Calculated properties

AlB3N4 (space group Pmm2), at 1 GPa | PBE0@PBE | computed bandgap energy 5.29 eV
Na3LiS4 (space group P-3m1), +1.2% biaxial strain in the (0001) plane | HSE06@PBE | computed bandgap energy 2.43 eV
LiInPI (space group R3m), at 1 GPa | GLLB-SC | computed bandgap energy 1.30 eV
Ge3Si3N8 (space group P-6) | HSE06@PBE | computed bandgap energy 4.75 eV
CaMnO3 (space group Pnma), spins alternating (010) planes | mBJ | computed bandgap energy 1.88 eV; vs experimental value: CaMnO3 (Pnma): band gap = 1.55 eV (onset of optical conductivity)
marcasite-type OsSb2 | PBE0 | computed bandgap energy 1.60 eV; vs experimental value: band gap = 0.2 eV
wurtzite BN, +2.4% uniaxial strain along [1-100], other dimensions held | GW (G0W0@PBEsol) | computed bandgap energy 6.74 eV; vs experimental value: unstrained BN (phase not stated): band gap = 6.0 eV
GaAlN2 (space group P3m1), -2.4% biaxial strain in the (0001) plane, other dimensions held | HSE06@PBE | computed bandgap energy 4.28 eV
Rb4PtPdF12 (space group R-3m), at 1.5 GPa | HSE06@PBE | computed bandgap energy 3.75 eV
Cs2CdSeSO6 (space group R-3m), R-3m order with 100% unlike pairs | DFT (LDA) | computed bandgap energy 2.88 eV
Se (space group Pm-3m) | HSEsol | computed bandgap energy 0.00 eV; vs experimental value: Se (hexagonal selenium, P3121): band gap = 1.8 eV (quoted experimental value)
Ba4Se3S5 (space group P1) | DFT-PBE | computed bandgap energy 1.18 eV
InGa2As3 (space group P3m1) | optB88-vdW | computed bandgap energy 0.00 eV
Ga4AlAs4Sb (space group Imm2), -3.6% uniaxial strain along [001] | PBE+D4 | computed bandgap energy 0.38 eV
CsSnI2Br perovskite (space group P4/mmm), -1.5% uniaxial strain along [100] | PBE+D3 (remark: doubtful: so small a gap may close between the k-points) | computed bandgap energy 0.03 eV; vs experimental value: unstrained CsSnI2Br (phase not stated): optical gap = 1.37 eV (Tauc plot)
Ga3AsSb2 (space group Imm2), +0.5% uniaxial strain along [010] | DFT-PBEsol | computed bandgap energy 0.00 eV